DFT results

- Li2 Nb1 O6 Ta1 (R3), ε_biax = +0.8% in the (0001) plane: PBEsol0 calculated energy band gap 5.70 eV
- Pd1 Pt2 Te3 (Cmc2₁), +2% biaxial (001) strain at constant perpendicular cell length: GGA-PBE calculated energy band gap 0.00 eV
- Mo1 Se4 Ti1, sheet: HSE03 calculated energy band gap 0.00 eV
- Mo1 S8 W3 (R3m), ε_biax = -1.5% in the (0001) plane: HSE calculated energy band gap 1.50 eV; vs experimental value: Mo0.25W0.75S2 (R3m): band gap = 2.27 eV (nanostructure, 1 layer, 295 K, scanning tunnelling spectroscopy)
- Al1 B2 N4 Sc1 (P1), P1 chemical order, 67% hetero-pairs: DFT-LDA (remark: doubtful: the cells may differ in a second way, such as a distortion that only some of them made, so their differences needn't come from the stated change) calculated energy band gap 2.03 eV
- Nb2 Pt1 S10 Sn2 (Cm), under +1.5% shear between [001] and [010]: PBE+D3(BJ) (remark: doubtful: the cells may differ in a second way, such as a distortion that only some of them made, so their differences needn't come from the stated change) calculated energy band gap 0.18 eV
- 2H delafossite copper(I) aluminate, ε_biax = -1.2% in the (0001) plane: PBEsol+D3(BJ) calculated energy band gap 2.04 eV
- Na4 O8 S1 Se1 (F222), -3.6% strain along the [100] axis, no transverse cell relaxation: r²SCAN calculated energy band gap 4.79 eV
- As4 In5 Sb1 (I-4m2): AM05 calculated energy band gap 0.00 eV
- HgMgSe2 (P3m1), P3m1 order with 25% unlike pairs: MS2 calculated energy band gap 0.20 eV
- InGaAl2N4 (I-4), at 2.5 GPa: PBE+D3 calculated energy band gap 2.17 eV
- Ga3 In1 N4 (P3m1): DFT-LDA calculated energy band gap 0.38 eV; vs experimental value: Ga3 In1 N4 (alloy, P63mc): band gap = 2.55 eV (film, 105 nm, 295 K, optical transmission)